Compound	Space group	Case	Functional	Remark	Result	observed
PtGeS2Se	C2/m	-	GW (G0W0 from r²SCAN)	-	computed largest spacing between adjacent energy levels near the Fermi level 1.795 eV; computed occupied-unoccupied gap 1.795 eV	-
FeAl	Imma	(001) surface, 8.2 Å thick layer	DFT (PBEsol)	-	computed bandgap 0.00 eV	bulk FeAl (Pm-3m): band gap = 0 eV (metallic, no gap)
Cd6ZnSe3Te4	P1	neutral point defect Te_i, 28-atom supercell, referenced to the pure elements	optB88-vdW	doubtful: it includes the strain energy of another functional's geometry	formation energy E_f 2.19 eV	-
ordered Mg0.25Zn0.75O	P21/m	(010) surface, 6.0 Å thick layer	DFT (PBEsol)	doubtful: the cell isn't fully relaxed	ionization energy 5.06 eV	-